rigid-ion Morse (force field) gives cassiterite (tin(IV) oxide) (biaxially strained by -2% in the (110) plane) a mean atomic volume of 11.6 Å³/atom. Measurements on unstrained SnO2 (P42/mnm) find a volume of 11.91 Å³/atom (diffraction).

PBEsol gives a free-standing 2D crystal of WSnTe₄ a formation energy of 0.12 eV/atom.

revTPSS predicts that trigonal Bi₂SbSe₃ in P3̄m1 has an electronic density of states near the Fermi level (within about 0.2 eV) of 0.553 states/eV per atom.

PBE predicts that CuAu-ordered GaAs₀.₅Sb₀.₅ in P4̄m2 (with the lattice vectors of Ga₂PSb) has a bulk modulus of 68 GPa.

rev-vdW-DF2 predicts that α-stannous selenide in Pnma has a formation energy of -0.47 eV/atom. Experimentally, it has a formation enthalpy of -94.1 kJ/mol (298 K).

PBE predicts that rhombohedral ordered In₀.₆Al₀.₄P in R3m (remark: without LO-TO splitting) has a highest Γ-point phonon frequency of 439 cm-1.

PET-OMAD-S (machine-learned potential) predicts that tetragonal Sr₂HfTiO₆ in P4/mmm (biaxially strained by +4.5% in the (110) plane) has a mean atomic volume of 13.7 Å³/atom.

PBEsol predicts that a free-standing 2D crystal of ScSbSe₂Te (biaxial strain ε∥ = +1%) (remark: doubtful) has a CBM depth below vacuum of 4.19 eV.

PBEsol predicts that orthorhombic LiLaVAs₂ in Pmmm (+3.6% (100) biaxial strain, out-of-plane dimension fixed) has a computed VBM–CBM gap of 0.00 eV.

r²SCAN predicts that a free-standing 2D crystal of GeSb₂SeTe₃ (biaxial strain ε∥ = -2.4%) (remark: doubtful) has a valence band maximum below the vacuum level of 4.81 eV.

PBE+D3(BJ) predicts that rhombohedral Sb₂S₃ (diantimony trisulfide) in R3̄m (+1% (0001) biaxial strain, out-of-plane dimension fixed) (remark: doubtful: the gap is so narrow that the bands may be inverted) has an orientationally averaged effective hole mass (harmonic average) of 0.329 m₀.

PBE predicts that rhombohedral ordered AlP₀.₅Sb₀.₅ in R3m (biaxially strained by -2% in the (0001) plane) has a mean atomic volume of 24.5 Å³/atom.

PBEsol gives monoclinic Rb₆ClBr₅ in C2/m (biaxially strained by +0.5% in the (100) plane) an energy difference ΔE with respect to the unstrained lattice of 0.137 meV/atom and a half-trace of the in-plane stress tensor (compression negative) of 0.173 GPa.

LAK predicts that Ba2ScTaO6 in Pmm2 (-1% biaxial strain in the (010) plane) has an average electron effective mass of 0.48 m₀.

PET-OMat-S (machine-learned potential) predicts that tetragonal Ba₂ZrTiO₆ in P4/mmm (+1% [001] uniaxial strain) has an energy difference ΔE with respect to the unstrained lattice of 1.026 meV/atom and a uniaxial stress σ (positive in tension) of 2.283 GPa.

PBE+U gives orthorhombic CaMgCr₄O₈ in Pmmn a max. atomic spin moment ms of 2.920 μ_B.

revTPSS gives cubic SrSnO3 in Pm-3m a computed VBM–CBM gap of 1.31 eV. Experiment gives SrSnO3 (Pnma) a band gap of 4.16 eV.

HSE06@PBE gives orthorhombic Li₄ZrS₃O in Cmc2₁ (uniaxially strained by +1.6% along [100], zero transverse strain) a computed VBM–CBM gap of 3.82 eV.

PBE predicts that a free-standing 2D crystal of NbSe₂ (niobium(IV) selenide) (biaxial strain ε∥ = +0.75%) has a work function of 5.57 eV.

PBE+D3(BJ) predicts that monoclinic ordered In₀.₅Ga₀.₅N in Cm (applied [100]–[010] shear of +3.6%) has an orientationally averaged effective hole mass (harmonic average) of 0.144 m₀, an energy difference ΔE with respect to the unstrained lattice of 3.273 meV/atom and a shearing stress of 2.149 GPa.

PBEsol gives orthorhombic CdZnGe₄O₁₀ in Amm2 a d_max from Zn to its first coordination shell of 2.297 Å.

PBE gives Pt3GeSi in Cmcm a formation energy of -0.52 eV/atom.

GFN1-xTB (tight binding) gives ZrSi5C6 in P3m1 an elastic stiffness constant C44 of -79.47 GPa.

r²SCAN predicts that tetragonal LaSi₂NbO₈ in I4̄m2 has a density of 4.854 g/cm3, a mean nearest-neighbour distance of 1.740 Å, a unit-cell edge length a of 6.889 Å, a unit cell dimension c of 5.997 Å and a mean bond length between the La site and its 8 nearest neighbours of 2.394 Å.

PBEsol gives YGaAlN3 in Cm (-1.5% uniaxial strain along [100]) a computed lowest direct bandgap of 2.529 eV.

PBEsol gives β-elemental tin (biaxially strained by -1% in the (001) plane) a unit-cell edge length a of 5.770 Å, a unit cell dimension c of 3.182 Å, a density of 7.442 g/cm3, a mean nearest-neighbour distance of 2.993 Å, a minimum distance from Sn to its nearest neighbors of 2.993 Å and a d_max from Sn to its first coordination shell of 3.182 Å. Measurements on unstrained Sn (white tin, I41/amd) find a density of 7.3 g/cm³ (293 K). Measurements on unstrained Sn (β, I41/amd) find a = 5.831, c = 3.182 Å.

vdW-DF2 gives delta′-niobium(III) nitride a bulk modulus of 261 GPa. As measured, NbN (hexagonal epsilon-NbN, P63/mmc) has a bulk modulus of 360 GPa (powder, synchrotron XRD in diamond-anvil cell).

PBE predicts that HfSi2O6 in C2 has a unit-cell edge length a of 9.901 Å, a cell parameter along the b axis of 5.011 Å, a unit cell dimension c of 5.879 Å, a density of 3.766 g/cm3, a mean nearest-neighbour distance of 1.666 Å and a ∠(a, c) of the conventional cell of 91.82 degrees.

PBE predicts that rhombohedral Li₂MnV₃O₈ in R3m (R3 starting model, optimized at 2 GPa) has a total magnetic moment per atom of 0.57 μ_B/atom.

GFN1-xTB (tight binding) gives orthorhombic ordered Mo₀.₇₅W₀.₂₅Se₂ in Pmm2 a mean atomic volume of 19.7 Å³/atom.

PBE gives monoclinic PtPdSi₂ in Cc a formation energy of -0.61 eV/atom.

SevenNet-l3i5 (machine-learned potential) gives cubic ordered Mg₀.₇₅Zn₀.₂₅O in Pm3̄m a mean atomic volume of 9.8 Å³/atom.